First-principles data

At the DFT-r2SCAN level, monoclinic Ba2HgTeO6 (C2/m, No. 12) shows a mean atomic volume of 15 Å^3/atom. At the DFT-r2SCAN level, the (311) surface of rock-salt InP (Fm-3m) (remark: perhaps lowered by a distortion) shows a surface energy γ of 0.5 J m⁻². Experimentally, InP (F-43m) has a surface energy of 0.86 J/m² (single crystal, (110) face, indentation bend fracture). According to DFT-r2SCAN, monoclinic Y2Mo3Si4 (P2_1/c, No. 14) has a mass per unit volume of 6.36 g cm⁻³, an energy above the convex hull of competing phases of 7 meV per atom, a cohesion energy of 5.55 eV per atom and a DOS at the Fermi level of 0.32 per eV per atom. According to DFT-PBEsol, wurtzite mercury sulfide has a magnetic moment per atom of 0.0 μB/atom. According to r2SCAN+rVV10, LaZn2PN4 (I-42m) has a formation enthalpy of -0.9 eV per atom. According to r2SCAN+U, monoclinic TlV4O8 (Cm, No. 8) has a modulus of elasticity in shear of 58 GPa and a Young's modulus of 154 GPa. According to the RPA on the volume (on r2SCAN's orbitals), Nb5Te (Cmmm) has a RPA equilibrium volume of 18.33 Å^3/atom. At the DFT-r2SCAN level, tetragonal Mn4Fe2Ga3 (I4/mmm, No. 139) shows a largest atomic magnetic moment of 3.61 Bohr magnetons, a saturation magnetic polarisation J_s of 0.44 T, a magnitude of the spin polarisation P at the Fermi energy of 11 % and an energy of the lowest non-ferromagnetic order relative to the ferromagnetic state of -6.9 meV per magnetic atom. At the DFT-r2SCAN level, Ba2TiOF6 (Cc) shows a mean atomic volume of 15 Å^3/atom. Experiment gives Ba2TiOF6 (Cc) a volume of 15.49 Å³/atom (diffraction). According to DFT-r2SCAN, orthorhombic YFeCo (Imma, No. 74) has a largest atomic magnetic moment of 2.71 Bohr magnetons, a saturation magnetic polarisation J_s of 0.75 T, a magnitude of the spin polarisation P at the Fermi energy of 40 % and an energy of the lowest non-ferromagnetic order relative to the ferromagnetic state of 113 meV per magnetic atom. According to r2SCAN+U, orthorhombic chromium(II) orthosilicate (Fddd, No. 70) has a B_0 of 117 GPa. Experiment gives Cr2SiO4 (Fddd) a bulk modulus of 95 GPa. According to AFQMC on cohesion (with the RPA's size correction), antiperovskite Ca3BiN has a cohesive energy from auxiliary-field quantum Monte Carlo of 3.686 eV per atom and a proportion of the cohesion energy arising from correlation effects of 45 %.